Formula & Space group & System & Functional & Remark & Result & observed \\
\hline
TiPtSe$_{4}$ & - & two-dimensional crystal & DFT (PBEsol) & - & theoretical widest gap near the Fermi level 0.526 eV; theoretical gap between filled and empty levels 0.526 eV & - \\
rhombohedral BiAlO3 & R3c & Se substituting for Al, 1 in 8 & hybrid DFT (HSE06) & - & theoretical widest gap near the Fermi level 3.299 eV; theoretical gap between filled and empty levels 0.000 eV & - \\
Al$_{2}$S$_{2}$Se & I4$_{1}$md, No. 109 & Se$_{\mathrm{S}}^{0}$, 40-atom cell & DFT (PBEsol) & - & theoretical widest gap near the Fermi level 2.684 eV; theoretical gap between filled and empty levels 2.684 eV & - \\
Ba$_{3}$MoO$_{6}$ & R$\bar{3}$, No. 148 & W$_{\mathrm{Mo}}$ (site 2 of 2), 1 in 4 & hybrid DFT (HSE06) & - & theoretical widest gap near the Fermi level 3.858 eV; theoretical gap between filled and empty levels 3.858 eV & - \\
Ra2CuInO4 & P4/mmm & Ti substituting for In, 1 in 4 & hybrid DFT (HSE06) & - & theoretical widest gap near the Fermi level 3.027 eV; theoretical gap between filled and empty levels 0.000 eV & - \\
Li2AlBS4 & I-4 & - & DFT (PBEsol) & - & theoretical widest gap near the Fermi level 2.869 eV; theoretical gap between filled and empty levels 2.869 eV & - \\
BaTiO3 & Pm & - & WC & - & theoretical widest gap near the Fermi level 1.744 eV; theoretical gap between filled and empty levels 1.744 eV & BaTiO3 (tetragonal, P4mm): band gap 3.3 eV \\
Ga$_{3}$Al$_{4}$P$_{6}$Sb & R3m, No. 160 & Sb$_{\mathrm{P}}^{0}$ (site 4 of 6), 42-atom cell & r²SCAN0 & - & theoretical widest gap near the Fermi level 1.364 eV; theoretical gap between filled and empty levels 1.364 eV & - \\
Cs$_{3}$FeBr$_{5}$ & I4/mcm, No. 140 & - & hybrid DFT (HSE06) & doubtful & theoretical widest gap near the Fermi level 3.411 eV & - \\
AgTl$_{2}$CrCl$_{6}$ & C2/m, No. 12 & In$_{\mathrm{Tl}}$, 1 in 8 & hybrid DFT (HSE06) & - & theoretical widest gap near the Fermi level 2.349 eV; theoretical gap between filled and empty levels 2.349 eV; net spin moment of the cell 12 μB; largest spin moment on one atom 2.890 μB & - \\
GaAl$_{5}$P$_{4}$As$_{2}$ & P3m1, No. 156 & Pb$_{\mathrm{Ga}}$, 1 in 4 & hybrid DFT (HSE06) & - & theoretical widest gap near the Fermi level 1.085 eV; theoretical gap between filled and empty levels 0.000 eV & - \\
K3YCl6 & R-3 & F substituting for Cl, 1 in 18 & SCAN+rVV10 & - & theoretical widest gap near the Fermi level 5.909 eV; theoretical gap between filled and empty levels 5.909 eV & - \\
Pb$_{3}$Ga$_{3}$Ge$_{2}$SbO$_{14}$ & P321, No. 150 & Cu$_{\mathrm{Pb}}$, 1 in 6 & DFT (LDA) & - & theoretical widest gap near the Fermi level 1.777 eV; theoretical gap between filled and empty levels 0.876 eV & - \\
CdZnSiO$_{4}$ & Cm, No. 8 & Sb$_{\mathrm{Zn}}$ (3-fold site), 1 in 4 & hybrid DFT (HSE06) & - & theoretical widest gap near the Fermi level 2.044 eV; theoretical gap between filled and empty levels 0.000 eV & - \\
Mg$_{3}$Hg$_{2}$ZnTe$_{6}$ & P3m1, No. 156 & Mg$_{\mathrm{Hg}}^{0}$ (site 1 of 2), 36-atom cell & DFT (PBEsol) & - & theoretical widest gap near the Fermi level 0.470 eV; theoretical gap between filled and empty levels 0.470 eV & - \\
Li5HF4 & R-3m & - & RS-DDH & - & theoretical widest gap near the Fermi level 8.644 eV; theoretical gap between filled and empty levels 8.644 eV & - \\
CdZn$_{5}$S$_{6}$ & Cm, No. 8 & V$_{\mathrm{S}}^{0}$ (site 2 of 6), 24-atom cell & hybrid DFT (HSE06) & - & theoretical widest gap near the Fermi level 2.515 eV; theoretical gap between filled and empty levels 2.515 eV & - \\
AlB3P4 & R3m & - & hybrid DFT (HSE06) & - & theoretical widest gap near the Fermi level 0.562 eV; theoretical gap between filled and empty levels 0.562 eV & - \\
Y$_{6}$Sc$_{4}$Al$_{2}$PN$_{11}$ & P1, No. 1 & - & r²SCANh & - & theoretical widest gap near the Fermi level 1.299 eV; theoretical gap between filled and empty levels 1.299 eV & - \\
CsRb2BiF6 & R3 & - & EV93 & - & theoretical widest gap near the Fermi level 5.127 eV; theoretical gap between filled and empty levels 5.127 eV & - \\
Ga$_{3}$N$_{2}$P & R3, No. 146 & - & evGW0@PBEsol & - & theoretical widest gap near the Fermi level 1.040 eV; theoretical gap between filled and empty levels 1.040 eV & - \\
InAl$_{3}$As$_{2}$Sb$_{2}$ & Cmm2, No. 35 & Si$_{\mathrm{As}}$, 12.5% Si & MGGAC & - & theoretical widest gap near the Fermi level 1.449 eV; theoretical gap between filled and empty levels 0.000 eV & - \\
ReSTe & F-43m & Cu substituting for Re, 6.25% Cu & hybrid DFT (HSE06) & - & theoretical widest gap near the Fermi level 0.254 eV; theoretical gap between filled and empty levels 0.000 eV & - \\
InGa5P6 & P-4m2 & neutral Cu interstitial, 24-atom cell & GAM & - & theoretical widest gap near the Fermi level 0.861 eV; theoretical gap between filled and empty levels 0.000 eV & - \\
GaAlSe3 & - & Ge substituting for Ga in a sheet, 1 in 6 & DFT (PBEsol) & - & theoretical widest gap near the Fermi level 0.828 eV; theoretical gap between filled and empty levels 0.144 eV & - \\
In$_{7}$P$_{6}$As & P1, No. 1 & As$_{\mathrm{P}}^{0}$ (site 1 of 6), 28-atom cell & hybrid DFT (HSE06) & - & theoretical widest gap near the Fermi level 1.302 eV; theoretical gap between filled and empty levels 1.302 eV & - \\
pyrochlore In$_{2}$Ge$_{2}$O$_{7}$ & - & Sc$_{\mathrm{In}}$, 1 in 8 & DD-r²SCANH & - & theoretical widest gap near the Fermi level 4.348 eV; theoretical gap between filled and empty levels 4.348 eV & undoped In2Ge2O7 (C2/m): band gap 4.43 eV \\
Hg3Zn4Te7 & P1 & - & r²SCAN+D3(BJ)+SOC & - & theoretical widest gap near the Fermi level 0.373 eV; theoretical gap between filled and empty levels 0.373 eV & - \\
CdHg2ZnTe4 & P-42m & - & hybrid DFT (HSE06) & - & theoretical widest gap near the Fermi level 0.862 eV; theoretical gap between filled and empty levels 0.862 eV & - \\
BiSb$_{3}$Se$_{4}$Te$_{2}$ & Cm, No. 8 & - & r²SCANh & - & theoretical widest gap near the Fermi level 0.789 eV; theoretical gap between filled and empty levels 0.789 eV & - \\
β-MgMoO$_{4}$ & C2/m, No. 12 & Si$_{\mathrm{O}}$ (site 2 of 5), 1 in 32 & hybrid DFT (HSE06) & - & theoretical widest gap near the Fermi level 1.838 eV; theoretical gap between filled and empty levels 1.487 eV; net spin moment of the cell 2 μB & undoped MgMoO4 (C2/m): band gap 4.97 eV (single crystal, optical absorption edge) \\
Sc$_{2}$Ga$_{2}$AlN$_{5}$ & R3m, No. 160 & Zr$_{\mathrm{Sc}}$ (site 2 of 2), 1 in 8 & TASK & - & theoretical widest gap near the Fermi level 2.044 eV; theoretical gap between filled and empty levels 0.000 eV & - \\